First-principles data

wurtzite mercuric selenide by Stillinger-Weber (force field) → volume 28 Å³ per atom [lab value: HgSe (F-43m): volume = 28.07 Å³/atom (diffraction)]
NaCaCoH6 [F-43m] by SevenNet-0 (machine-learned potential) → volume 11 Å³ per atom
Zr4Rh4InGa3 [Imm2] by DFT (PBEsol) → volume 17 Å³ per atom
Ag₅Pd₂ [C2/m] by PET-OMat-S (machine-learned potential) → volume 17 Å³ per atom
GaZn₂CuSr [Imm2] by r2SCAN meta-GGA → volume 19 Å³ per atom
ordered PbS₀.₆Se₀.₂Te₀.₂ [Imm2] by DFT (PBEsol) → volume 28 Å³ per atom
CsTiSe2 [C2/c] by DFT (PBEsol) → volume 34 Å³ per atom
GaNaK₂H₆ [Fm-3m] by r²SCAN+D3(BJ) → volume 13 Å³ per atom
ordered Na₀.₇₅Li₀.₂₅O [Amm2] by r2SCAN meta-GGA → volume 13 Å³ per atom
SrRbSb [P4/nmm] by r²SCAN+D4 → volume 46 Å³ per atom
RuCo₃V₄ [Im-3m] by HSE06 hybrid DFT → volume 13 Å³ per atom
ordered GaTe₀.₅S₀.₅ [C2/m] by HSE06+D3 → volume 27 Å³ per atom